DFT results

Within DFT (PBEsol), PtCu4 intermetallic (R-3m) is found to have an atomic volume of 12.3 Å³/atom. When Ti4FeS8 (C2/m) at ambient pressure is measured, the volume is 17.82 Å³/atom (diffraction). Within CHGNet 0.3.0 (machine-learned potential), the titanium iron sulfide Ti4FeS8 (C2/m) (at a pressure of 5 GPa) is found to have an atomic volume of 16.0 Å³/atom. Within DFT (r2SCAN), the indium aluminum phosphide InAlP2 (P3m1) is found to have an atomic volume of 23.0 Å³/atom. Within SevenNet-l3i5 (machine-learned potential), GeSi2O6 (C222) is found to have an atomic volume of 14.9 Å³/atom. Hf2P3I3 (Pm) ((001) plane strained biaxially by +0.8%) was studied in PBE+D3(BJ), where its atomic volume equals 25.1 Å³/atom. Experiment gives Li2AuSb (F-43m) a volume of 16.71 Å³/atom (diffraction). the lithium gold antimonide Li2AuSb (F-43m) was studied in DFT (r2SCAN), where its atomic volume equals 17.5 Å³/atom. Mn2NiS2Se (P3m1) ((11-20) plane strained biaxially by -2%) was studied in DFT (PBEsol), where its atomic volume equals 14.7 Å³/atom. Experimentally, unstrained AgAl (R-3m) has a volume of 17.18 Å³/atom (diffraction). AgAl intermetallic (P-6m2) ((0001) plane strained biaxially by +1.6%) was studied in PET-MAD-S 1.6 (machine-learned potential), where its atomic volume equals 16.8 Å³/atom. the magnesium zinc oxide MgZnO2 (Cm) (-1% [100] uniaxial strain) was studied in DFT (PBEsol), where its atomic volume equals 11.8 Å³/atom. Na2Mn2AsSb (P4mm) (+2.4% [110] uniaxial strain) was studied in PET-OMat-S (machine-learned potential), where its atomic volume equals 20.5 Å³/atom. Pb2HgH6 (I4/mmm) was studied in DFT (LDA), where its atomic volume equals 11.8 Å³/atom. Within DFT (PBEsol), Pb3SnSTe3 (P4/mmm) ((001) plane strained biaxially by +0.5%) is found to have an atomic volume of 31.3 Å³/atom. Within DFT (PBE), Sc2Ni2N3I3 (P-6m2) is found to have an atomic volume of 19.2 Å³/atom. Within r²SCAN+D3(BJ), SnSSe (Cm) ((001) plane strained biaxially by -1%) is found to have an atomic volume of 24.4 Å³/atom. Within revPBE, KLiTa2O6 (R3) (at 3 GPa) is found to have an atomic volume of 12.5 Å³/atom. Experimentally, InNbO4 (P2/c) has a volume of 11.96 Å³/atom (diffraction). wolframite-type indium niobate was studied in DFT (r2SCAN), where its atomic volume equals 12.1 Å³/atom. Within SevenNet-l3i5 (machine-learned potential), the magnesium zinc oxide MgZn2O3 (P3m1) (P3m1-type order, 33% pairs of dissimilar atoms) is found to have an atomic volume of 12.4 Å³/atom. Within DFT (PBE), Hf2Zr2C3N (R-3m) is found to have an atomic volume of 12.7 Å³/atom. Within vdW-DF-C09, SnPb2CGe2 (P3m1) is found to have an atomic volume of 25.3 Å³/atom. CdZn9 (Amm2) (at 10 GPa) was studied in DFT (PBEsol), where its atomic volume equals 13.4 Å³/atom. Within DFT (LDA), tantalum dioxyfluoride (P4_2/mmc) is found to have an atomic volume of 14.5 Å³/atom. Experiment gives ZrSiO4 (I41/amd) a volume of 10.99 Å³/atom (diffraction). Within SevenNet-0 (machine-learned potential), zirconium orthosilicate (P2) is found to have an atomic volume of 17.6 Å³/atom. HgNSe3 (C2/m) was studied in DFT (LDA), where its atomic volume equals 20.4 Å³/atom. the hafnium tin oxide HfSnO4 (Cmmm) was studied in WC, where its atomic volume equals 12.4 Å³/atom. Experimentally, unstrained Te (P3121) has a volume of 33.94 Å³/atom (diffraction). trigonal tellurium (P3_221) (+0.5% [1-100] uniaxial strain) was studied in SevenNet-0+D3(BJ) (machine-learned potential) (remark: doubtful: this method may have relaxed the cell to another structure than the given one), where its atomic volume equals 31.0 Å³/atom. Within PET-OMat-S (machine-learned potential), Al5AsSb4 (R3m) (+2% biaxial strain in the (0001) plane) is found to have an atomic volume of 29.7 Å³/atom. BaNi2PAs (I4mm) (+0.5% biaxial strain in the (001) plane) was studied in PET-MAD-S 1.6 (machine-learned potential), where its atomic volume equals 19.3 Å³/atom. RhCo (R-3m) (+3.6% biaxial strain in the (11-20) plane) was studied in DFT (PBE), where its atomic volume equals 13.6 Å³/atom. Sn2GeSi3P8 (Pm) was studied in DFT (PBEsol), where its atomic volume equals 23.7 Å³/atom. NbTi3Al4 intermetallic (P4/mmm) was studied in DFT (PBE), where its atomic volume equals 16.4 Å³/atom. Within DFT (r2SCAN), CdZnSi2O6 (R3) ((0001) plane strained biaxially by +3%) is found to have an atomic volume of 10.2 Å³/atom. the nickel nitride Ni3N4 (Fd-3m) was studied in DFT (r2SCAN), where its atomic volume equals 8.8 Å³/atom.